As measured, Zr5Si3 (P63/mcm) has a Debye temperature of 434 K (calorimetric, low-temperature specific heat). rVV10 gives D88 Zr5Si3 a speed of sound for longitudinal waves of 6.41 km/s, a transverse acoustic velocity of 3.76 km/s and a Debye temp. of 461 K.
In the lab, Sn (Fd-3m) shows a volume of 34.19 Å³/atom (diffraction). r2SCAN+rVV10 gives alpha-Sn an average volume per atom of 35 A^3/atom.
As measured, Cs2HgSn3S8 (P212121) has a band gap of 2.72 eV (orthorhombic). PBE0 predicts that Cs2HgSn3S8 (P212121) has a calculated smallest direct band-gap energy E_g,dir of 3.62 eV.
Experiment gives Ag2SO4 (Fddd) a formation enthalpy of -715 kJ/mol (orthorhombic, 298 K). vdW-DF-cx gives orthorhombic Ag2SO4 a formation energy per atom of -0.9 eV atom⁻¹.
Experiment gives BiOBr (P4/nmm) a smallest direct gap of 3.0 eV (293 K, optical absorption). G0W0 from r2SCAN gives PbFCl-type BiOBr (on the r2SCAN+rVV10 structure) a calculated smallest direct band-gap energy E_g,dir of 3.93 eV.
In experiments on LiMnPO4 (Pnma), the volume is 10.81 Å³/atom (diffraction). HSE06 gives LiMnPO4 (Pnma) an average volume per atom of 11 A^3/atom.
vdW-DF-cx predicts that LaAu (Pnma) has a formation energy per atom of -0.8 eV atom⁻¹.
In the lab, NiCr2O4 (Fd-3m) shows a volume of 10.24 Å³/atom (302 K, diffraction). LDA predicts that cubic NiCr2O4 has an average volume per atom of 9 A^3/atom.
r2SCAN+D3 gives NaInSe2 (No. 166) a formation energy per atom of -1.0 eV atom⁻¹.
In the lab, Cs2HgSn3Se8 (P212121) shows a band gap of 1.96 eV (orthorhombic). PBE0 gives Cs2HgSn3Se8 (No. 19) a calculated smallest direct band-gap energy E_g,dir of 2.85 eV.
As measured, LiInS2 (Pna21) has a = 6.874, b = 8.033, c = 6.462 Å (orthorhombic wurtzite-type (beta-NaFeO2 type), Pna21 setting, X-ray diffraction, on the paper's own axes). revPBE+D3 predicts that LiInS2 (No. 33) has a cell parameter a of 6.844 Å, a b of 7.924 Å and a c lattice constant of 6.445 Å.
rev-vdW-DF2 gives cubic EuF2 (remark: without LO-TO splitting) an ω_max(Γ) of 278 cm-1.
In the lab, As2Te3 (C2/m) shows a = 14.4 Å (300 K, on the paper's own axes). SCAN gives monoclinic As2Te3 a cell parameter a of 14.783 Å, a b of 4.028 Å, a c lattice constant of 9.980 Å and an angle between the a and c axes of 94.92 deg.
In the lab, Ti5Si3 (P63/mcm) shows a formation enthalpy of -580 kJ/mol (Mn5Si3 type, 298 K). GGA-PBE predicts that Ti5Si3 (No. 193) has a formation energy per atom of -0.8 eV atom⁻¹.
When HfRh (Pm-3m) is measured, the volume is 16.80 Å³/atom (diffraction). OFR2 predicts that HfRh (Pm-3m) has an average volume per atom of 17 A^3/atom.
Experimentally, TeI4 (I41/amd) has a = 16.12, c = 11.2 Å (tetragonal, X-ray diffraction). OFR2 gives ε-TeI4 a cell parameter a of 16.910 Å and a c lattice constant of 11.772 Å.
Experimentally, Na3WO4Cl (P4/nmm) has a = 7.518, c = 5.36 Å (293 K, diffraction). GGA-PBE gives Na3WO4Cl (P4/nmm) a cell parameter a of 7.606 Å and a c lattice constant of 5.407 Å.
As measured, CoAs3 (Im-3) has a volume of 17.20 Å³/atom (diffraction). vdW-DF2 predicts that skutterudite CoAs3 (Im-3) has an average volume per atom of 20 A^3/atom.
r²SCAN gives Hf2InC MAX phase a cohesive energy per atom of 6.55 eV atom⁻¹.
When TlCl (Pm-3m) is measured, the C44 is 7.69 GPa (cubic, single crystal, 298 K). vdW-DF3-opt2 predicts that TlCl (Pm-3m) has an elastic stiffness constant C33 of 47.2 GPa, an elastic stiffness constant C44 of 10.9 GPa and an elastic stiffness constant C66 of 10.9 GPa.
HSE06+D3 gives Ca3Cr2Si3O12 (No. 230) a calculated band gap E_g of 5.5 eV.
As measured, KN3 (I4/mcm) has a volume of 16.62 Å³/atom (diffraction). B3LYP predicts that tetragonal KN3 (I4/mcm) has an average volume per atom of 17 A^3/atom.
As measured, Tl2Hg3Te4 (C2/c) has an optical gap of 0.9 eV (at an unstated temperature). an optimally tuned hybrid with spin-orbit coupling gives Tl2Hg3Te4 (C2/c) (on the r2SCAN+rVV10 structure) a calculated band gap E_g of 1.1 eV.
Experiment gives LiCrGe2O6 (P21/c) a volume of 10.79 Å³/atom (295 K, diffraction). GGA-PBEsol predicts that clinopyroxene LiCrGe2O6 (No. 14) has an average volume per atom of 11 A^3/atom.